First-principles data

Within PET-OMat-S (machine-learned potential), NiSnAs₂ [R3m, rhombohedral] is found to have a volume per atom of 23 Å^3/atom. Within PBE, Ca₂Pb₃SnSb₂ [P-4m2, tetragonal] is found to have a volume per atom of 29 Å^3/atom. Within PBEsol, LiSr₂Ge₃ [Pnnm, orthorhombic] is found to have a volume per atom of 25 Å^3/atom. Within MACE-MPA-0 (machine-learned potential), Hf₈C₅ [R-3m, rhombohedral] is found to have a volume per atom of 15 Å^3/atom. Within rev-vdW-DF2, Sc₂Ge₂S₅ [P-3m1, trigonal] is found to have a volume per atom of 21 Å^3/atom. GeCO4 [Cc] was studied in MACE-MPA-0 (machine-learned potential), where its volume per atom equals 13 Å^3/atom. Within PET-OMAD-S (machine-learned potential), Sr₂AgAuBi₂ [P-6m2, hexagonal] is found to have a volume per atom of 29 Å^3/atom. Zr₆GaTe₂ [P-62m, hexagonal] was studied in r2SCAN, where its volume per atom equals 22 Å^3/atom. Within r2SCAN+D3(BJ), Hf₂ZrS₄Se₂ [C2/m, monoclinic] is found to have a volume per atom of 23 Å^3/atom. Within PBE, GaAlO₃ [R32, rhombohedral] is found to have a volume per atom of 9 Å^3/atom. CdZnO₂ [Pmn2₁, orthorhombic] was studied in SevenNet-l3i5 (machine-learned potential), where its volume per atom equals 14 Å^3/atom. Within PET-OMAD-S+D3(BJ) (machine-learned potential), CdZn₄S₄Te [R3m, rhombohedral] is found to have a volume per atom of 21 Å^3/atom. MgZnTe₂ [P3m1, trigonal] was studied in AM05, where its volume per atom equals 31 Å^3/atom. w-InN was studied in PBEsol, where its volume per atom equals 15 Å^3/atom. Measurements on it find a volume of 15.39 Å³/atom (diffraction). Within PBE, CdHgSSe [P3m1, trigonal] is found to have a volume per atom of 28 Å^3/atom. Within PET-MAD-S 1.6 (machine-learned potential), MgSb₂ [P2₁/m, monoclinic] (remark: doubtful: it relaxed to a cell whose proportions differ from the given one's by over 8%) is found to have a volume per atom of 30 Å^3/atom. Within PBE, Mg₂TeSe [P-4m2, tetragonal] is found to have a volume per atom of 30 Å^3/atom. Within rev-vdW-DF2, HfSn₃Zr₄S₁₆ [C2/m, monoclinic] is found to have a volume per atom of 23 Å^3/atom. Sc₃InGaN₅ [Cm, monoclinic] was studied in PBE, where its volume per atom equals 12 Å^3/atom. Ge₂SiN₄ [R3m, rhombohedral] was studied in PET-OMat-S (machine-learned potential), where its volume per atom equals 10 Å^3/atom. Within PET-OMat-S+D3(BJ) (machine-learned potential), BiSbSe2Te [R3m] is found to have a volume per atom of 29 Å^3/atom. Within PBE, Sn₄Si₃GeO₁₆ [Imm2, orthorhombic] is found to have a volume per atom of 11 Å^3/atom. MoW₂Al [Imm2, orthorhombic] was studied in EAM (force field), where its volume per atom equals 16 Å^3/atom. ZrSiC₂ [R3m, rhombohedral] was studied in SevenNet-l3i5 (machine-learned potential), where its volume per atom equals 14 Å^3/atom. Within MACE-MPA-0 (machine-learned potential), TiHf₂NbO₈ [Pmmm, orthorhombic] is found to have a volume per atom of 12 Å^3/atom. Within MACE-MPA-0 (machine-learned potential), In₂Al₈P₅Sb₄As [Cm, monoclinic] is found to have a volume per atom of 25 Å^3/atom. Within PBE+D3(BJ), AgAuIn2N2I2 [C2] is found to have a volume per atom of 25 Å^3/atom. SrCu₂Sb₂ [P4/nmm, tetragonal] was studied in vdW-DF, where its volume per atom equals 25 Å^3/atom. Sc3GaN4 [Cmmm] was studied in PET-OMat-S (machine-learned potential), where its volume per atom equals 11 Å^3/atom. In₃AlN₄ [P3m1, trigonal] was studied in LDA, where its volume per atom equals 14 Å^3/atom. TiSiO4 [C2] was studied in PBEsol, where its volume per atom equals 18 Å^3/atom. HfNb₃O₈ [Pmmm, orthorhombic] was studied in PET-OMat-S (machine-learned potential), where its volume per atom equals 12 Å^3/atom.